Task: estimate the PET-MAD-S 1.6 (machine-learned potential) result for Mg₂CdZn₂Se₅ (space group I-4m2, #119) (uniaxial [100] strain of +3.6%).
Answer: volume 25.6 Å³ per atom

Q: What does PBEsol give for Ag₄SnTe₄ (space group I-42m, #121)?
A: The volume is 28.4 Å³ per atom.

Task: estimate the HSE06 result for FePd3Pt5 (space group Imm2) (spins alternating (001) planes).
Answer: volume 14.8 Å³ per atom

Task: estimate the PET-MAD-S 1.6 (machine-learned potential) result for AgCu3 (space group C2/m) (+2.4% biaxial strain in the (001) plane).
Answer: volume 13.2 Å³ per atom

Q: What does PET-OMat-S (machine-learned potential) give for Cu₂HfZr₂S₈ (space group C2/m, #12)?
A: The volume is 20.5 Å³ per atom.

Task: estimate the GFN1-xTB (tight binding) result for NbW₂Se₆ (space group Cm, #8).
Answer: volume 18.1 Å³ per atom

Task: estimate the r2SCAN result for Cs₂PbHgCl₆ (space group P4/mmm, #123) (P4/mmm ordering, 33% unlike pairs).
Answer: volume 33.5 Å³ per atom

Task: estimate the r2SCAN result for Rb₄AuI₂Cl (space group Imma, #74).
Answer: volume 45.0 Å³ per atom

As measured, VNi3 (I4/mmm) has a volume of 11.14 Å³/atom (diffraction).
Q: What does HSE06 give for VNi3 (space group P63/mmc) (remark: doubtful: a missing or small moment may come from starting with too little spin, or none)?
A: The volume is 10.8 Å³ per atom.

Q: What does PBEsol give for CsKAu₂Cl₈ (space group C2, #5)?
A: The volume is 29.6 Å³ per atom.

Measurements on ZrNBr (Pmmn) find a volume of 21.37 Å³/atom (diffraction).
Task: estimate the r2SCAN+rVV10 result for ZrNBr (zirconium nitride bromide) (space group R-3m, #166).
Answer: volume 18.7 Å³ per atom

Task: estimate the PBEsol result for LaZrCo₂Ge₂ (space group P-3m1, #164).
Answer: volume 17.8 Å³ per atom

Task: estimate the SevenNet-0 (machine-learned potential) result for Ir₂Pd₂CoNi₃Si₄ (space group Pmm2, #25).
Answer: volume 12.6 Å³ per atom

Q: What does PBEsol give for LiSeAsS (space group Cm, #8) (-1% biaxial strain parallel to (100))?
A: The volume is 19.3 Å³ per atom.

Task: estimate the PBEsol result for MgCd₆S₇ (space group R3m, #160).
Answer: volume 24.5 Å³ per atom

Q: What does PBEsol give for RuNiCuAl₂ (space group P3m1, #156) (at 3 GPa)?
A: The volume is 13.6 Å³ per atom.

Task: estimate the HSE06 result for Pt₁₂AlSi₃ (space group P4/mmm, #123).
Answer: volume 14.5 Å³ per atom

Q: What does SevenNet-l3i5 (machine-learned potential) give for Hf₂Ge (space group I4/mcm, #140) (+0.8% biaxial strain parallel to (110))?
A: The volume is 19.6 Å³ per atom.

Task: estimate the MACE-MPA-0 (machine-learned potential) result for Ge₄Se₅S (space group C2/m, #12) (remark: doubtful: it relaxed to a cell whose proportions differ from the given one's by over 8%).
Answer: volume 23.8 Å³ per atom

Task: estimate the r2SCAN result for Hf₂Ni₂AlAs (space group I-42d, #122) (uniaxial [001] strain of +2%).
Answer: volume 16.9 Å³ per atom

Q: What does PBEsol give for SnTe₂ (tin ditelluride) (space group Pa-3, #205) (+1.5% biaxial strain parallel to (111))?
A: The volume is 34.9 Å³ per atom.

Task: estimate the PBEsol result for Ta₂FeSi₂ (space group P4/mbm, #127).
Answer: volume 14.1 Å³ per atom

Task: estimate the PBEsol result for In₃PAs₂ (space group Imm2, #44) (+1.6% biaxial strain parallel to (001)).
Answer: volume 27.6 Å³ per atom

Task: estimate the SevenNet-l3i5 (machine-learned potential) result for CrAsS2 (space group C2/m) (remark: doubtful: it relaxed to a cell whose proportions differ from the given one's by over 8%).
Answer: volume 17.0 Å³ per atom